First-principles data

SnGeSb4S8 (Cm), on the lattice of SnGeSb4Se8 by DFT-PBE → calculated energy band gap 0.6 eV
Hf3VO8 (No. 38) by DFT-PBE → maximum site-projected spin moment 1.030 μ_B
Ga2AlN2Sb (Cm) by PET-MAD-S 1.6 (machine-learned potential) → Voigt–Reuss–Hill shear modulus 58.72 GPa, Young's modulus (Voigt–Reuss–Hill average) 149.0 GPa, ν_H 0.269, polycrystalline longitudinal sound velocity 5.699 km/s, polycrystalline shear wave velocity 3.203 km/s, θ_D^el 427.5 K
antifluorite Rb2Te (No. 225) by DFT-PBE → lowest zone-centre optic mode frequency (negative when imaginary) 69.87 1/cm
In3Ga2AlN6 (P3m1), +1% uniaxial strain along [0001], other dimensions held by revPBE+D3(BJ) → calculated min. direct gap 0.154 eV
Cs3NbO8 (No. 121), cell parameters taken from Rb3NbO8 by DFT-PBE (remark: doubtful) → directionally averaged hole effective mass (harmonic mean) 3.323 mₑ
Mg4Zn4S5Se3 (No. 160) by SevenNet-0 (machine-learned potential) → K_0 57 GPa
CuAl7 (No. 12), pressure: 6 GPa by EAM (force field) → atomic volume 14 Å³/atom
NiCu2 (Immm) by PET-OMat-S (machine-learned potential) → atomic volume 11 Å³/atom
Ca2SrTi3O9 (No. 38), -4.5% strain along the [100] axis, no transverse cell relaxation by GLLB-SC → calculated energy band gap 4.4 eV
GaAlO3 (No. 8), ε_biax = -0.75% in the (001) plane by PET-OMat-S (machine-learned potential) → atomic volume 10 Å³/atom
Sb2STe2 (No. 160), ε_biax = -0.5% in the (0001) plane by PET-MAD-S 1.6+D3(BJ) (machine-learned potential) → lowest zone-centre optic mode frequency (negative when imaginary) 55.16 1/cm
Al3B5N4P4 (No. 8) by PBE+D3(BJ) → electronic DOS in a window of about ±0.4 eV centered on the Fermi energy 0.140 states/eV per atom
Cd2SSe (No. 8), +4.5% shear, axes [100] and [010] by HSE06@PBE → calculated energy band gap 1.5 eV
La2RuAlO6 (No. 123), pressure: 12 GPa by DFT-PBEsol → a 3.792 Å, lattice parameter c 7.565 Å, calculated density 7.659 g cm⁻³, average nearest-neighbor distance ⟨d_NN⟩ 2.024 Å, shortest Al–neighbor distance in the first coordination shell 1.810 Å, maximum distance from Al to its first-shell neighbors 1.896 Å
AlTaO4 (No. 65) by DFT-PBEsol → static k value 40
PbSi4C7 (No. 174), pressure: 3 GPa by GW (G0W0@PBE) → calculated energy band gap 0.4 eV
ReSTe (No. 216), (001) plane strained biaxially by +1.5%, remaining dimensions unchanged by DFT-PBE → E_strain 4.800 meV per atom, ⟨σ_∥⟩ (tension positive) 2.294 GPa
La2YLuO6 (Pm) by MACE-MPA-0+D3(BJ) (machine-learned potential) → atomic volume 15 Å³/atom
NbSi5C6 (No. 156) by r²SCAN+SOC → electronic DOS in a window of about ±0.4 eV centered on the Fermi energy 0.181 states/eV per atom
Ga8N5P3 (P3m1) by PBE+D3(BJ) → atomic volume 16 Å³/atom
Cd5STe4 (R3m) by DFT-PBE → calculated energy band gap 0.3 eV
ScTiAl2O6 (No. 164) by DFT-PBE (remark: doubtful: it includes the strain energy of another functional's geometry) → formation energy per atom -3.0 eV per atom
tetragonal BaTiO3 (No. 99) by DFT (LDA) → calculated min. direct gap 2.013 eV; vs measured: smallest direct gap 3.05 eV (298 K, optical absorption)
B2 CoAl (No. 221) by DFT-r2SCAN → K_0 196 GPa; vs measured: bulk modulus 162 GPa
alpha-Si3N4 (P31c), +3% biaxial strain in the (0001) plane by DFT-PBE → ⟨σ_∥⟩ (tension positive) 13.37 GPa
ScLaO3 (No. 161) by DFT-PBE → calculated density 5.609 g cm⁻³, average nearest-neighbor distance ⟨d_NN⟩ 2.149 Å, a 5.787 Å, lattice parameter c 14.20 Å, La-site bond length averaged over the 6 nearest neighbours 2.511 Å; vs measured: ScLaO3 (perovskite, Pnma): density 5.786 g/cm³ (from unit-cell volume)
FeSi-type PtAl, pressure: 3 GPa by DFT-r2SCAN → m.p. 1787 K; vs measured: PtAl (P213) at ambient pressure: melting point 1827 K
In5AlP4As2 (No. 156) by MACE-MPA-0 (machine-learned potential) → atomic volume 27 Å³/atom
ScInN2 (R-3m) by PET-MAD-S 1.6 (machine-learned potential) → lowest zone-centre optic mode frequency (negative when imaginary) 155.8 1/cm
W2Se3S, isolated sheet, isotropic in-plane strain of +1% by Stillinger-Weber (force field) → E_strain 2.864 meV per atom, average in-plane stress σ_2D (+ tensile, − compressive) 1.474 N/m
RbPbI3 (No. 63) by DFT-HSE06 → calculated energy band gap 3.1 eV